Simulation summary

## AlO<sub>6</sub>Sr<sub>2</sub>Ta (P4/mmm)
r2SCAN+rVV10 results
computed E<sub>g</sub> (direct): 2.091 eV

## HgMgSe<sub>2</sub> (R3m), under biaxial strain of -1.6% in the (0001) plane
HSE06@PBE results
computed E<sub>g</sub> (direct): 1.000 eV

## GeO<sub>4</sub>Si (Cmmm), uniaxial strain ε = +0.5% along [100]
GW (G0W0@PBE) results
computed E<sub>g</sub> (direct): 5.017 eV

## Mg<sub>3</sub>SeTe<sub>2</sub> (Imm2)
LAK results
computed E<sub>g</sub> (direct): 2.997 eV

## O<sub>2</sub>Ti (P6<sub>2</sub>22)
RPBE results
computed E<sub>g</sub> (direct): 3.579 eV
expt.: O2Ti (anatase, I41/amd): smallest direct gap = 3.98 eV (experiment quoted from earlier work)

## Ba2SbTaO6 (Fm-3m), at 10 GPa
PBE results
computed E<sub>g</sub> (direct): 1.452 eV

## MoSe<sub>4</sub>W (P-3m1)
vdW-DF-cx results
computed E<sub>g</sub> (direct): 1.290 eV
expt.: MoSe4W (alloy, P63/mmc): smallest direct gap = 1.56 eV (optical absorption at room temperature)

## Br<sub>4</sub>Cs<sub>3</sub>La<sub>3</sub>Si<sub>2</sub> (Cc), lattice parameters set to Cs<sub>3</sub>La<sub>3</sub>Si<sub>2</sub>I<sub>4</sub> values
HSE06@PBE results
computed E<sub>g</sub> (direct): 1.128 eV

## w-BN (P6<sub>3</sub>mc)
PBE results
computed E<sub>g</sub> (direct): 8.226 eV
expt.: BN (hexagonal (h-BN), P63/mmc): smallest direct gap = 6.4 eV (film, 300 K, photocurrent spectroscopy)

## HfGeSi2O8 (I-4m2)
PBE results
computed E<sub>g</sub> (direct): 1.675 eV

## GaIn<sub>3</sub>N<sub>4</sub> (R3m)
HSE06 results
computed E<sub>g</sub> (direct): 0.816 eV

## HfSSe (Pm), under biaxial strain of -1% in the (001) plane
PBEsol results
remark: doubtful: the gap is so narrow that the bands may be crossed or inverted
computed E<sub>g</sub> (direct): 0.177 eV

## InGa3Te2Se2 (P3m1), -0.8% biaxial strain in the (0001) plane
HSE06@PBE results
computed E<sub>g</sub> (direct): 1.050 eV

## 1T-HfSe<sub>2</sub>, under biaxial strain of +0.8% in the (0001) plane
GLLB-SC results
computed E<sub>g</sub> (direct): 2.015 eV
expt.: unstrained HfSe2 (1T, P-3m1): smallest direct gap = 2.02 eV (reflectivity)

## K3Sb (P63/mmc)
HSE06@PBE results
computed E<sub>g</sub> (direct): 0.978 eV
expt.: band gap = 1.1 eV (hexagonal, Na3As type, n-type)

## GeO<sub>6</sub>Zr<sub>2</sub> (C2)
PBEsol0 results
computed E<sub>g</sub> (direct): 6.918 eV

## CdS<sub>4</sub>Zn<sub>3</sub> (P3m1), uniaxial strain ε = +0.8% along [0001]
PBEsol0 results
computed E<sub>g</sub> (direct): 3.134 eV
expt.: Cd0.25Zn0.75S (alloy, P63mc): band gap = 3.2 eV (film, optical absorption)

## CdMgO<sub>3</sub>Zn (Cm)
HSE06@PBE results
computed E<sub>g</sub> (direct): 2.246 eV

## AgIO<sub>4</sub> (I-42m), under biaxial strain of +2% in the (001) plane
vdW-DF results
computed E<sub>g</sub> (direct): 0.788 eV

## Sb<sub>2</sub>Se<sub>2</sub>Te, free-standing 2D crystal, in-plane strain: -3%, biaxial
r2SCAN results
computed E<sub>g</sub> (direct): 1.177 eV

## C<sub>2</sub>GeLi<sub>3</sub> (Imm2)
HSE06@PBE results
computed E<sub>g</sub> (direct): 1.866 eV

## willemite-II N<sub>4</sub>Si<sub>3</sub>, under biaxial strain of -2.4% in the (111) plane
PBE0@PBE results
computed E<sub>g</sub> (direct): 6.348 eV
expt.: unstrained N4Si3 (γ, spinel, Fd-3m): band gap = 5.05 eV

## AlAsB<sub>2</sub>P<sub>2</sub> (P3m1)
PBE0 results
computed E<sub>g</sub> (direct): 3.045 eV

## CsLi<sub>3</sub>S<sub>2</sub> (P-3m1), under biaxial strain of -2% in the (0001) plane
HSE06@PBE results
computed E<sub>g</sub> (direct): 3.820 eV

## WMoTe4 (Pmmn), +0.75% uniaxial strain along [001]
LDA results
computed E<sub>g</sub> (direct): 0.872 eV

## AsGa<sub>2</sub>InP<sub>2</sub> (Imm2), uniaxial strain ε = -1.2% along [100]
HSE06@PBE results
computed E<sub>g</sub> (direct): 1.466 eV

## GeO<sub>4</sub>Ti (Cmmm), at 7.5 GPa
PBE0 results
computed E<sub>g</sub> (direct): 3.568 eV

## CdGaInSe<sub>4</sub> (I-4), under biaxial strain of -3% in the (110) plane
GLLB-SC results
computed E<sub>g</sub> (direct): 2.026 eV

## reidite (O<sub>4</sub>SiZr), under biaxial strain of +0.5% in the (001) plane
HSE06@PBE results
computed E<sub>g</sub> (direct): 6.372 eV

## Zr3Si3N8 (Pm)
PBEsol results
computed E<sub>g</sub> (direct): 1.889 eV

## CdHgS<sub>2</sub> (Pmn2<sub>1</sub>), lattice parameters set to CdHgSe<sub>2</sub> values
revTPSS results
computed E<sub>g</sub> (direct): 0.167 eV

## alpha-PbO (P4/nmm)
GW (G0W0@PBE) results
computed E<sub>g</sub> (direct): 2.321 eV
expt.: smallest direct gap = 2.84 eV (300 K, optical absorption)